Simulation summary

HSE06@PBE run on K2NiF4-type dibarium stannate, (001) surface plane, 19.8 Å thick finished: calculated lowest direct bandgap = 4.185 eV
HSE03 run on wurtzite cuprous hydride, (10-10) surface plane, 12.2 Å thick finished: calculated lowest direct bandgap = 1.762 eV
HSE06@PBE run on BaSrF2Cl2 (Imma, No. 74), (110) surface plane, 8.6 Å thick finished: calculated lowest direct bandgap = 6.392 eV
r²SCAN+rVV10 run on ordered HgSe0.5Te0.5 (R3m, No. 160), (11-20) surface plane, 9.1 Å thick finished: calculated lowest direct bandgap = 0.869 eV
HSE06@PBE run on Zn2SeTe (P3m1), (11-20) surface, 8.3 Å film finished: calculated lowest direct bandgap = 2.792 eV; vs measured: bulk ZnSe0.5Te0.5 (alloy, F-43m): band gap 2.3 eV
GGA-PBE run on zirconium orthogermanate (ZrGeO4) (I-4m2, No. 119), (100) surface plane, 7.7 Å thick finished: calculated lowest direct bandgap = 2.932 eV
HSE06+D3(BJ) run on CdScInO4 (R3m, No. 160), (11-20) surface plane, 5.2 Å thick finished: calculated lowest direct bandgap = 2.729 eV
HSE06@PBE run on rock-salt CsCl (Fm-3m), (001) surface, 6.9 Å film finished: calculated lowest direct bandgap = 5.896 eV; vs measured: bulk CsCl (Pm-3m): band gap 8.1 eV
HSE06@PBE run on alpha-NaFeO2-type potassium bismuth disulfide, (11-20) surface plane, 6.1 Å thick finished: calculated lowest direct bandgap = 1.356 eV; vs measured: bulk KBiS2 (alloy, Fm-3m): band gap 1.23 eV (diffuse reflectance)
GGA-PBE run on Sb4Se3Te3 (C2/m), (010) surface, 8.3 Å film finished: calculated lowest direct bandgap = 0.726 eV
HSE06@PBE run on BiSbSTe2 (R3m, No. 160), sheet, 3 monolayers finished: calculated lowest direct bandgap = 0.603 eV
RPBE+D3 run on In2AlPAs2 (Cm, No. 8), (010) surface plane, 6.3 Å thick finished: calculated lowest direct bandgap = 1.025 eV
HSE run on Al3As2Sb (P3m1), (11-20) surface, 4.1 Å film finished: calculated lowest direct bandgap = 2.657 eV
BLYP run on In2AsP (P3m1), (11-20) surface, 8.4 Å film finished: calculated lowest direct bandgap = 1.200 eV
GGA-PBE run on InBP2 (R3m), (11-20) surface, 3.7 Å film finished: calculated lowest direct bandgap = 1.204 eV
HSE06@PBE run on HgZn2S2Se (Imm2, No. 44), (100) surface plane, 3.9 Å thick finished: calculated lowest direct bandgap = 3.035 eV
HSE06@PBE run on InGaSSe (R3m) finished: calculated lowest direct bandgap = 1.332 eV
LDA (VWN) run on 3R-moly disulfide, sheet, 2 monolayers finished: calculated lowest direct bandgap = 1.697 eV
PBE0@PBE run on ordered Sn0.5Ge0.5O2 (Cmmm, No. 65), (100) surface plane, 6.5 Å thick finished: calculated lowest direct bandgap = 3.246 eV
HSE06@PBE run on Li2TaNbO6 (Amm2, No. 38) finished: calculated lowest direct bandgap = 5.461 eV
HSE06@PBE run on antifluorite dilithium selenide, (110) surface plane, 4.3 Å thick finished: calculated lowest direct bandgap = 3.984 eV
HSE06@PBE run on WZ indium monophosphide finished: calculated lowest direct bandgap = 1.137 eV; vs measured: InP (P63mc): band gap 1.42 eV (nanostructure, 300 K, photoluminescence)
PBE0@PBE run on MgCdZn2Te4 (Cm, No. 8), (010) surface plane, 8.8 Å thick finished: calculated lowest direct bandgap = 3.337 eV
GGA-PBEsol run on strontium dichloride (SrCl2) (Pnnm, No. 58), (100) surface plane, 16.5 Å thick finished: calculated lowest direct bandgap = 5.042 eV; vs measured: bulk SrCl2 (Fm-3m): band gap 7.5 eV (Cl K and L2)
HSEsol run on Pb2SnS2Se (P3m1, No. 156), (11-20) surface plane, 6.4 Å thick finished: calculated lowest direct bandgap = 1.121 eV
HSE06@PBE run on ordered Sn0.5Si0.5O2 (P21, No. 4), (001) surface plane, 9.4 Å thick finished: calculated lowest direct bandgap = 4.300 eV
HSE06@PBE run on monoclinic AlGaO3 (C2/m, No. 12), (100) surface plane, 5.2 Å thick finished: calculated lowest direct bandgap = 4.030 eV; vs measured: AlGaO3 (alloy, R-3c): band gap 6.45 eV (film, XPS energy-loss onset)
HSE run on ordered Sc0.5Al0.5N, (11-20) film, thickness ≈ 8 Å, indexed as {110} in the underlying cubic cell, In substituted for the outermost Al finished: calculated lowest direct bandgap = 1.402 eV
optB88-vdW run on 24H-CdI2 (P3m1) finished: calculated lowest direct bandgap = 2.522 eV; vs measured: CdI2 (P63mc): smallest direct gap 3.8 eV (at an unstated temperature, by optical reflectivity, on a single crystal)
HSE06@PBE run on MgBrI (P3m1, No. 156), sheet, 2 monolayers finished: calculated lowest direct bandgap = 4.332 eV
HSE06@PBE run on hexagonal gallium monophosphide, (10-10) surface plane, 6.7 Å thick finished: calculated lowest direct bandgap = 2.360 eV; vs measured: GaP (P63mc): band gap 2.19 eV (nanostructure, film, 10 K, photoluminescence excitation)
HSEsol run on ordered Ge0.5Si0.5O2 (P-421m, No. 113), (100) surface plane, 8.6 Å thick finished: calculated lowest direct bandgap = 4.876 eV